Calculated properties

We ran r2SCAN on Na2PtSe3 [C2/m] and found that its ΔE$_f$ is -0.8 eV atom⁻¹.
We ran r2SCAN on Mg$_2$ZnIn [I4/mmm, No. 139] and found that its average Bader charge of Mg is 1.46 e, its average Bader charge of Zn is -1.19 e and its average Bader charge of In is -1.74 e.
We ran r2SCAN on Sc$_6$Pd$_7$Al$_{16}$ [Fm-3m, No. 225] and found that its shortest Pd–Al bond length is 2.53 Å and its shortest Sc–Al bond length is 2.95 Å.
We ran r2SCAN+U shifted to the HSE06 gap on Zn$_2$FeV$_3$O$_8$ [R-3m, No. 166] and found that its n$_o$(589 nm) is 2.58 and its refractive index n$_c$ at 589 nm is 2.40.
We ran r2SCAN on Mn$_4$CoPt$_{15}$ [P4/mmm, No. 123] and found that its ρλ along the worst axis is 10.3 ×10⁻¹⁶ Ω m² and its spin polarization of the current is 26 %.
When Mo$_2$RhPt$_6$ [C2/m, No. 12] is calculated with r2SCAN, the electric field gradient V$_{zz}$ at Mo is -1.78 ×10²¹ V/m², the Mo quadrupolar asymmetry parameter η$_Q$ is 0.55, the unsigned quadrupole coupling constant (QCC) of Mo is 0.944 MHz, the highest zero-field quadrupole resonance frequency of the Mo nuclei is 0.269 MHz, the electric field gradient V$_{zz}$ at Rh is -5.47 ×10²¹ V/m² and the Rh quadrupolar asymmetry parameter η$_Q$ is 0.37.
We ran HSE06 on Ba5MnN5 [C2/m] and found that its computed electronic band gap is 0.6 eV.
When IrI2Br [C2/m] is calculated with r2SCAN+rVV10, the average Bader charge of Ir is 0.33 e, the average Bader charge of I is -0.02 e and the average Bader charge of Br is -0.29 e.
When MgHfZr$_2$C [P4/mmm, No. 123] is calculated with r2SCAN, the average Bader volume of Mg is 6.9 Å3, the average Bader volume of Hf is 25.8 Å3, the average Bader volume of Zr is 22.5 Å3 and the average Bader volume of C is 17.8 Å3.
We ran r2SCAN on Nd2(C2O4)(HPO3)2·4H2O [P-1] and found that its bulk elastic modulus is 40 GPa.
We ran r2SCAN on Sc$_4$RhZn$_2$Ga [R-3m, No. 166] (remark: metallic, and in good metals electrons carry most of the heat) and found that its Pugh ratio (K/G) is 2.01, its longitudinal wave speed c$_L$ is 5.37 km s⁻¹, its shear wave velocity is 2.94 km s⁻¹, its mean sound speed is 3.28 km s⁻¹, its Θ$_D$ is 372 K and its κ$_{min}$ is 0.91 W/mK.
When MgTiZn$_6$ [P4/mmm, No. 123] is calculated with r2SCAN, the Ti 3d projected DOS at the Fermi level (states/eV per Ti atom) is 1.99 and the Zn 3d projected DOS at the Fermi level (states/eV per Zn atom) is 0.013.
When Rb$_3$BAsP [Cc, No. 9] is calculated with r2SCAN+rVV10, the splitting of the top two valence bands is 0.00 eV.
We ran r2SCAN on V$_6$Mo$_5$Sn [Immm, No. 71] and found that its average Bader volume of V is 11.0 Å3, its average Bader volume of Mo is 18.1 Å3 and its average Bader volume of Sn is 20.2 Å3.
When SrThN$_2$ [R-3m, No. 166] is calculated with r2SCAN, the mean atomic volume is 18 Å^3/atom.
We ran r2SCAN on Nd2TeO6 [P212121] and found that its mean atomic volume is 14 Å^3/atom. When it is measured, the volume is 14.28 Å³/atom (293 K, diffraction).
When beryllium perrhenate [P-3m1, No. 164] is calculated with r2SCAN+rVV10, the effective mass of conduction electrons within the a–b plane is 3.8 m_e and the m$_e$* along c is 4.6 m_e.
We ran r2SCAN+rVV10 on Cs$_2$PoBr$_2$Cl$_4$ [I4/mmm, No. 139] and found that its electric field gradient V$_{zz}$ at Br is 31.8 ×10²¹ V/m², its Br quadrupolar asymmetry parameter η$_Q$ is 0.00, its unsigned quadrupole coupling constant (QCC) of Br is 237 MHz, its highest zero-field quadrupole resonance frequency of the Br nuclei is 119 MHz, its electric field gradient V$_{zz}$ at Cl is 13.9 ×10²¹ V/m² and its Cl quadrupolar asymmetry parameter η$_Q$ is 0.05.
When C15H18O7 [P21] is calculated with HSE06, the computed smallest direct gap is 5.05 eV and the computed band gap in the presence of spin-orbit coupling is 5.03 eV.
We ran HSE06 on PtGeSe$_3$ [C2/m, No. 12] and found that its computed smallest direct gap is 1.40 eV, its computed band gap in the presence of spin-orbit coupling is 1.34 eV and its computed direct gap E$_g$,dir with spin-orbit coupling included is 1.34 eV.
When Ag3CuSb3Se8 [R-3m] is calculated with r2SCAN, the density of states at the Fermi level with spin-orbit coupling is 0.37 per eV per atom.
We ran r2SCAN+rVV10 on Tl$_4$CeTe$_4$ [C2/m, No. 12] and found that its electron density-of-states effective mass is 31 m_e, its N$_c$ at 300 K is 4.4e+21 per cm³, its energy separation between the two lowest conduction bands is 0.00 eV, its hole eff. mass is 0.84 m_e, its density-of-states mass m$_d$* for holes is 1.8 m_e and its effective density of states in the valence band at 300 K is 6.3e+19 per cm³.
We ran r2SCAN+rVV10 on C14H10Hg2S2 [P-1] and found that its per-atom electron population of the occupied Hg(5d) states is 9.8, its Hg 5d-band center vs. VBM (occupied states) is -6.47 eV, its per-atom electron population of the occupied C(2p) states is 3.2, its C 2p-band center vs. VBM (occupied states) is -5.15 eV, its per-atom electron population of the occupied H(1s) states is 0.6 and its H 1s-band center vs. VBM (occupied states) is -5.58 eV.
When Y$_2$Au$_5$Ga$_3$ [Cmc2$_1$, No. 36] is calculated with r2SCAN, the shortest Au–Ga bond length is 2.55 Å, the shortest Y–Au bond length is 3.04 Å and the shortest Y–Ga bond length is 3.05 Å.